{"compound": "CuAgI2", "space_group": "P3m1, trigonal", "method": "GGA-PBEsol", "calculated direct gap Eg,dir [eV]": 1.022}
{"compound": "lonsdaleite (C)", "space_group": "P6_3/mmc, hexagonal", "system": "(10-10) surface plane, 8.7 Å thick hydrogen-passivated film", "method": "HSEsol", "calculated direct gap Eg,dir [eV]": 2.884, "experimental value": "bulk C (diamond, Fd-3m): smallest direct gap 7.4 eV (300 K)"}
{"compound": "InGaSe2", "space_group": "P-3m1", "method": "revPBE+D3(BJ)", "calculated direct gap Eg,dir [eV]": 0.533}
{"compound": "SnMg2SiN4", "space_group": "I-4, tetragonal", "method": "GGA-PBE", "calculated direct gap Eg,dir [eV]": 2.613}
{"compound": "rhombohedral Bi2Se3", "system": "two-dimensional structure, N = 2 layers", "method": "r2SCAN+D3(BJ)", "calculated direct gap Eg,dir [eV]": 0.727, "experimental value": "Bi2Se3 (tetradymite-type layered, R-3m): optical gap 0.58 eV (few layers, film, 4 layers, optical absorption)"}
{"compound": "ordered CdI1.5Cl0.5", "space_group": "R-3m, rhombohedral", "system": "two-dimensional structure, 1-layer slab", "method": "MS2", "calculated direct gap Eg,dir [eV]": 2.598}
{"compound": "c-BN", "method": "HSE06@PBE", "calculated direct gap Eg,dir [eV]": 10.62, "experimental value": "BN (hexagonal layered, P63/mmc): smallest direct gap 6.36 eV (film, 300 K, photocurrent excitation spectroscopy)"}
{"compound": "ordered AlP0.75As0.25", "space_group": "Cm, monoclinic", "method": "HSE", "calculated direct gap Eg,dir [eV]": 2.431}
{"compound": "ordered Mg0.5Zn0.5Br2", "space_group": "C2/m, monoclinic", "system": "two-dimensional structure, 1-layer slab", "method": "HSE06@PBE", "calculated direct gap Eg,dir [eV]": 4.832}
{"compound": "InSc2N3", "system": "film, in (001) orientation,, film thickness ~10 Å, {110}-oriented with respect to the parent cubic axes", "method": "HSE", "calculated direct gap Eg,dir [eV]": 1.610}
{"compound": "Si3GeSn2", "space_group": "P3m1", "system": "(11-20) surface, 6.3 Å film, hydrogen-capped", "method": "HSE", "calculated direct gap Eg,dir [eV]": 2.132}
{"compound": "BiSbSe2Te", "space_group": "R3m, rhombohedral", "system": "two-dimensional structure, 1-layer slab", "method": "PBE+D3(BJ)", "calculated direct gap Eg,dir [eV]": 1.226, "experimental value": "bulk BiSbSe2Te (tetradymite solid solution, R-3m): band gap 0.3 eV (77 K, scanning tunneling spectroscopy)"}
{"compound": "ordered Ge0.25Si0.75", "space_group": "R3m, rhombohedral", "method": "DFT-LDA", "calculated direct gap Eg,dir [eV]": 1.036}
{"compound": "rutile GeO2(100)", "system": "film 6.6 angstroms in thickness", "method": "DFT-LDA", "calculated direct gap Eg,dir [eV]": 2.316, "experimental value": "bulk GeO2 (rutile, P42/mnm): band gap 4.6 eV (single crystal, spectroscopic ellipsometry)"}
{"compound": "3R-CuLaO2(11-20)", "system": "film 3.8 angstroms in thickness", "method": "HSE", "calculated direct gap Eg,dir [eV]": 3.722}
{"compound": "FeMg2SrH8(10-10)", "space_group": "P-3m1, trigonal", "system": "film 3.9 angstroms in thickness", "method": "HSE", "remark": "doubtful", "calculated direct gap Eg,dir [eV]": 3.902}
{"compound": "ZnLaSbO(100)", "space_group": "P4/nmm, tetragonal", "system": "film 8.4 angstroms in thickness", "method": "HSEsol", "calculated direct gap Eg,dir [eV]": 1.184}
{"compound": "LaBiS3", "space_group": "P3m1", "system": "(11-20) surface, 9.2 Å film", "method": "GGA-PBE", "calculated direct gap Eg,dir [eV]": 1.968}
{"compound": "Al3P2As", "space_group": "P3m1, trigonal", "method": "r2SCAN+D3(BJ)", "calculated direct gap Eg,dir [eV]": 2.905}
{"compound": "In2BAs3(11-20)", "space_group": "P3m1, trigonal", "system": "film 8.0 angstroms in thickness", "method": "PBEsol+D3", "calculated direct gap Eg,dir [eV]": 0.873}
{"compound": "ordered CdS0.5Se0.5(11-20)", "space_group": "P3m1, trigonal", "system": "film 4.3 angstroms in thickness", "method": "HSE06+D3(BJ)", "calculated direct gap Eg,dir [eV]": 3.173}
{"compound": "MoWS2Se2", "space_group": "Cm, monoclinic", "system": "two-dimensional structure, N = 2 layers", "method": "r²SCAN", "calculated direct gap Eg,dir [eV]": 1.569, "experimental value": "MoWS2Se2 (alloy, P63/mmc): optical gap 1.74 eV (nanostructure, UV-Vis absorbance)"}
{"compound": "ordered GaTe0.5Se0.5", "space_group": "R3m, rhombohedral", "system": "two-dimensional structure, N = 3 layers", "method": "HSE06@PBE", "calculated direct gap Eg,dir [eV]": 1.302, "experimental value": "GaTe0.5Se0.5 (alloy, monoclinic, C2/m): band gap 1.8 eV (nanostructure, photoluminescence)"}
{"compound": "LiNaSiH6(110)", "space_group": "F-43m, cubic", "system": "film 5.0 angstroms in thickness", "method": "GGA-PBE", "calculated direct gap Eg,dir [eV]": 2.245}
{"compound": "rock-salt NaBr(110)", "space_group": "Fm-3m, cubic", "system": "film 12.6 angstroms in thickness", "method": "GGA-PBE", "calculated direct gap Eg,dir [eV]": 3.700, "experimental value": "bulk NaBr (Fm-3m): band gap 7.1 eV"}
{"compound": "TiSiC2(11-20)", "space_group": "P3m1, trigonal", "system": "film 8.1 angstroms in thickness", "method": "HSEsol", "calculated direct gap Eg,dir [eV]": 1.877}
{"compound": "Ge3H", "system": "two-dimensional structure, Br substitution at the outermost H sites", "method": "r²SCAN", "calculated direct gap Eg,dir [eV]": 0.582}
{"compound": "SnGeO4", "space_group": "P21/c", "system": "(001) surface, 4.9 Å film", "method": "HSE06@PBE", "calculated direct gap Eg,dir [eV]": 2.608}
{"compound": "zinc-blende GaN", "space_group": "F-43m, cubic", "method": "PBE+D2", "calculated direct gap Eg,dir [eV]": 1.939, "experimental value": "band gap 3.23 eV (zincblende, direct, modulated photoreflectance)"}
{"compound": "SiO2(110)", "space_group": "I-4, tetragonal", "system": "film 12.5 angstroms in thickness", "method": "GGA-PBE", "calculated direct gap Eg,dir [eV]": 3.795, "experimental value": "bulk SiO2 (P42/mnm): optical gap 8.75 eV (single crystal, 290 K, optical absorption threshold)"}
{"compound": "BP", "space_group": "Fmm2, orthorhombic", "system": "two-dimensional structure, N = 5 layers", "method": "DFT-LDA", "calculated direct gap Eg,dir [eV]": 0.523, "experimental value": "BP (F-43m): smallest direct gap 4.25 eV (film, photo- and electroreflectance)"}
{"compound": "InScAl2O6", "space_group": "P21/c", "method": "GGA-PBEsol", "calculated direct gap Eg,dir [eV]": 2.564}